DFT results

Sn2N2S (space group P6_3/mmc) / PET-OMAD-S (machine-learned potential) (remark: without LO-TO splitting) / highest zone-center phonon frequency: 568 cm-1
Sr2NaSiI (space group P4mm), +2% [001] uniaxial strain / DFT (PBEsol) (remark: without LO-TO splitting) / highest zone-center phonon frequency: 251 cm-1
4H-GeC, +1% biaxial strain parallel to (0001) / r2SCAN meta-GGA (remark: without LO-TO splitting) / highest zone-center phonon frequency: 776 cm-1
Al2In2AsSb3 (space group Pmm2), +1.6% biaxial strain parallel to (100) / r2SCAN meta-GGA (remark: without LO-TO splitting) / highest zone-center phonon frequency: 324 cm-1
Bi3As5 (space group R3m) / DFT (PBEsol) (remark: without LO-TO splitting) / highest zone-center phonon frequency: 208 cm-1
TiZrSe4 (space group P2/c) / PET-OMat-S (machine-learned potential) (remark: without LO-TO splitting) / highest zone-center phonon frequency: 273 cm-1
zinc-blende GaSb (space group F-43m), +3% uniaxial deformation along [111], cell otherwise fixed / DFT-LDA (remark: without LO-TO splitting) / highest zone-center phonon frequency: 223 cm-1; vs measured: unstrained GaSb (zinc blende, F-43m): highest zone-centre phonon 225.6 cm⁻¹ (Raman scattering)
vacancy-ordered double perovskite Rb2TeCl6 / r2SCAN meta-GGA (remark: without LO-TO splitting) / highest zone-center phonon frequency: 292 cm-1; vs measured: highest zone-centre phonon 300 cm⁻¹ (powder, Raman)